Computed values

When Hf2Ag [I4/mmm] is calculated with LAK, the density of states within about 0.4 eV of the Fermi level is 0.389 states/eV per atom.
We ran SevenNet-0 (machine-learned potential) on ordered YTa0.5Nb0.5O4 [P1] and found that its energy of formation is -3.11 eV per atom.
We ran DFT (PBEsol) on Si_Sn⁰ (site 1 of 3) in ordered Sn1.5Ge0.5SiN4 [Pm] (calculated in a cell of 28 atoms) and found that its mean outward shift of the defect site's first shell of neighbours is -0.247 Å and its largest shift of a host atom is 0.316 Å.
We ran HSE06@PBE on HfSnGeSi3N8 [Pm] and found that its calculated band gap is 3.25 eV.
We ran Stillinger-Weber (force field) on Zn3STe2 [I-4m2] (remark: without LO-TO splitting) and found that its top optical phonon is 414 cm⁻¹.
We ran r2SCAN meta-GGA on ZrRuV [P-62m] and found that its energy of formation is -0.19 eV per atom.
When CsTaTe3(10-10) surface [P63/mmc] (thickness t = 13.8 Å) is calculated with WC, the density of states within about 0.2 eV of the Fermi level is 0.398 states/eV per atom.
When the (100) surface of WRuN [P4/nmm] (5.7 Å film) is calculated with PBE+rVV10L, the calculated band gap is 0.00 eV.
When In3NP2(11-20) surface [P3m1] (thickness t = 7.9 Å) is calculated with HSE06+D3(BJ), the electron affinity is 4.26 eV.
We ran rVV10 on PdSe2O5 [C2/c] and found that its volume is 14.8 Å³ per atom. Experiment gives it a volume of 14.49 Å³/atom (193 K, diffraction).
When AgCuSn(1 0 0) surface [I4/mmm] (thickness t = 6.2 Å) is calculated with DFT-LDA (remark: doubtful: it includes the strain energy of another functional's geometry), the surface energy is 1.21 J/m².
When Ga2SbAs [P4mm] is calculated with PBEsol+D3, the calculated band gap is 0.00 eV. Experimentally, GaAs0.5Sb0.5 (alloy, F-43m) has a band gap of 0.81 eV.
We ran DFT (PBEsol) on the (010) surface of M'-YTaO4 [P2/c] (16.3 Å film) and found that its ionization potential is 7.63 eV.
When CdHg2Te3(11-20) surface [P3m1] (thickness t = 9.2 Å) is calculated with r2SCAN meta-GGA, the surface energy is 0.18 J/m².
When ordered Ge0.5Si0.5O2(0 1 0) surface [P21/c] (thickness t = 6.5 Å) is calculated with DFT (PBEsol), the mean distance to the nearest neighbour is 1.759 Å, the distance between the film's outermost nuclei is 6.188 Å and the shortest distance between two atoms is 1.705 Å.
We ran DFT (PBEsol) on L12 NbRu3(1 1 1) surface (thickness t = 4.5 Å) and found that its density of states within about 0.2 eV of the Fermi level is 1.255 states/eV per atom.
We ran r2SCAN meta-GGA on Se_Br in ordered Na3OBr0.5Cl0.5 [Fm-3m] (1 out of 4) and found that its substitution energy is 2.13 eV.
We ran PET-OMat-S (machine-learned potential) on fcc Ir [Fm-3m] and found that its volume is 14.5 Å³ per atom. As measured, it has a volume of 14.15 Å³/atom (diffraction).
We ran DFT-LDA on HfNbC2(0 1 0) surface [Pmmn] (thickness t = 9.1 Å) (remark: doubtful: it includes the strain energy of another functional's geometry) and found that its surface energy is 1.89 J/m².
We ran DFT-LDA on B2 CoFe(1 1 0) surface (thickness t = 15.8 Å) (remark: doubtful: it includes the strain energy of another functional's geometry) and found that its surface energy is 3.03 J/m².
We ran DFT (PBEsol) on Ga_P⁰ (next to 3 Al and 1 Ga) in ordered Ga0.5Al0.5P [R3m] (calculated in a cell of 28 atoms) and found that its mean outward shift of the defect site's first shell of neighbours is 0.102 Å and its largest shift of a host atom is 0.122 Å.
When a sheet of 1T-PtSe2 [P-3m1] (5 layers) is calculated with DFT (PBE), the density of states within about 0.2 eV of the Fermi level is 0.201 states/eV per atom.
When TiAl3O6 [R3] is calculated with DFT (PBE) (remark: doubtful), the density of states within about 0.4 eV of the Fermi level is 0.320 states/eV per atom and the spin polarisation near the Fermi level is 98.85 %.
When ZrTe2 [P-3m1] is calculated with PBE+D3(BJ), the volume is 28.4 Å³ per atom.
When antifluorite Mg2Ge(1 1 1) surface [Fm-3m] (thickness t = 14.8 Å) is calculated with PW91, the calculated smallest direct gap is 0.739 eV. In the lab, bulk Mg2Ge (antifluorite, Fm-3m) shows a smallest direct gap of 1.64 eV (E0 transition at k = 0, tentative assignment, electroreflectance).
When Co_Ge⁰ (next to 6 Co and 4 Ni) in ordered CoNiSi0.5Ge0.5 [Pm] (calculated in a cell of 24 atoms) is calculated with r2SCAN meta-GGA, the density of states within about 0.4 eV of the Fermi level is 0.584 states/eV per atom, the spin polarisation near the Fermi level is -39.64 %, the net spin moment of the cell is 12.99 μB and the largest spin moment on one atom is 2.183 μB.
When Ni3Sn(1 0 0) surface [Pmmn] (thickness t = 4.3 Å) is calculated with DFT (PBE), the work function is 4.63 eV.
When the (0001) surface of 4H-Ge [P63/mmc] (13.3 Å film, hydrogen-capped) is calculated with rev-vdW-DF2, the ionization potential is 4.52 eV.
When B_C (site 2 of 2) in Si2CGe [R3m] (1 out of 8) is calculated with DFT-LDA, the density of states within about 0.4 eV of the Fermi level is 0.175 states/eV per atom.
We ran DFT (PBE) on AuCu3Sn4(10-10) surface [P-3m1] (thickness t = 10.8 Å) and found that its work function is 4.38 eV.
We ran PET-OMat-S (machine-learned potential) on a neutral Cd vacancy in CdZnS2 [R3m] (28-atom cell, from the pure elements) and found that its defect formation energy is 3.70 eV.
We ran r2SCAN0 on ordered Sn0.2Si0.8C [R3m] and found that its calculated widest gap near the Fermi level is 2.813 eV and its calculated gap between filled and empty levels is 2.813 eV.